| compound | symmetry | observed | method | net moment [μB/atom] |
|---|---|---|---|---|
| cubic perovskite SrCoO$_3$ | Pm-3m, #221 | saturation moment per atom = 0.5 μB (cubic perovskite) | GGA-PBE | 0.49 |